Computed values

evGW0 from PBE gives lithium palladium oxide (Li2PdO2) (Immm) an evGW0 direct band gap of 3.86 eV.
evGW0 from PBE gives BiTeI (P3m1) an evGW0 direct band gap of 1.83 eV. Experiment gives BiTeI (P-3m1) a band gap of 0.38 eV.
evGW0 from PBE predicts that sodium magnesium carbide (Na2MgC4) (P-4m2) has an evGW0 direct band gap of 7.25 eV.
evGW0 from r2SCAN predicts that TaOCl2 (C2/m) has an evGW0 direct band gap of 2.68 eV.
evGW0 from PBE gives lithium zinc indium selenide (LiZn2InSe4) (P-42m) an evGW0 direct band gap of 2.51 eV.
evGW0 from r2SCAN predicts that lithium titanium oxide (Li2TiO3) (Fddd) has an evGW0 direct band gap of 5.69 eV.
evGW0 from r2SCAN gives ZrO2 (P42/nmc) an evGW0 direct band gap of 6.39 eV. In experiments on ZrO2 (tetragonal, P42/nmc), the smallest direct gap is 5.87 eV (film, nanostructure, 5 nm layers in Al2O3 nanolaminate, Al2O3 absorption subtracted, optical transmission and reflection).
evGW0 from r2SCAN predicts that zinkosite (ZnSO4) has an evGW0 direct band gap of 8.06 eV.
evGW0 from PBE gives potassium magnesium phosphide (KMgP) (P4/nmm) an evGW0 direct band gap of 2.98 eV.
evGW0 from r2SCAN predicts that BeP2O6 (P43212) has an evGW0 direct band gap of 10.27 eV.
evGW0 from r2SCAN gives CaSO4 (P6222) an evGW0 direct band gap of 9.79 eV.
evGW0 from PBE predicts that NaBa2ReO6 (Fm-3m) has an evGW0 direct band gap of 3.97 eV.
evGW0 from PBE gives the Ba-Ca-Bi compound BaCa2Bi2 (P-3m1) an evGW0 direct band gap of 1.97 eV.
evGW0 from r2SCAN predicts that quartz-type BPO4 (P3121) has an evGW0 direct band gap of 11.56 eV.
evGW0 from r2SCAN gives LiIO3 (P63) an evGW0 direct band gap of 6.69 eV.
evGW0 from PBE predicts that LiBPO4F (Cc) has an evGW0 direct band gap of 11.13 eV.
evGW0 from r2SCAN predicts that LiBO2 (Cc) has an evGW0 direct band gap of 12.37 eV. Experimentally, LiBO2 (P21/c) has an optical gap of 7.56 eV (vacuum-UV transmission cutoff).
evGW0 from r2SCAN gives KClO4 (P41212) an evGW0 direct band gap of 10.42 eV. Measurements on KClO4 (Pnma) find a band gap of 6.0 eV (approximate value).
evGW0 from r2SCAN gives strontium calcium bromide (SrCa2Br6) (R-3) an evGW0 direct band gap of 7.50 eV.
evGW0 from r2SCAN gives RbSc(SO4)2 (P-3) an evGW0 direct band gap of 9.47 eV.
evGW0 from PBE predicts that magnesium carbide (MgC2) (C2/c) has an evGW0 direct band gap of 6.46 eV.
evGW0 from r2SCAN gives vimsite (CaB2O2(OH)4) an evGW0 direct band gap of 9.62 eV.
evGW0 from PBE gives CaMgCoH5 (P4/nmm) an evGW0 direct band gap of 1.59 eV.
evGW0 from r2SCAN gives TaI3Br (P-1) an evGW0 direct band gap of 1.97 eV.
evGW0 from r2SCAN predicts that triclinic Mg2B2O5 has an evGW0 direct band gap of 9.29 eV.
evGW0 from r2SCAN gives geikielite (MgTiO3) an evGW0 direct band gap of 6.44 eV. Measurements on it find a band gap of 3.7 eV (298 K).
evGW0 from PBE predicts that zinc zirconium tantalum oxide (ZnZrTa2O8) (P2) has an evGW0 direct band gap of 5.87 eV.
evGW0 from r2SCAN predicts that Li8Sb2O9 (P-1) has an evGW0 direct band gap of 6.47 eV.
evGW0 from r2SCAN gives cesium rubidium chloride (CsRb3Cl4) (Im-3m) an evGW0 direct band gap of 8.60 eV.
evGW0 from PBE predicts that cesium sodium palladium hydride (CsNaPdH2) (Cmcm) has an evGW0 direct band gap of 1.20 eV.
evGW0 from r2SCAN gives α-LiAlH4 an evGW0 direct band gap of 8.17 eV.
evGW0 from r2SCAN gives lithium zinc titanium oxide (Li2ZnTiO4) (P21) an evGW0 direct band gap of 7.23 eV.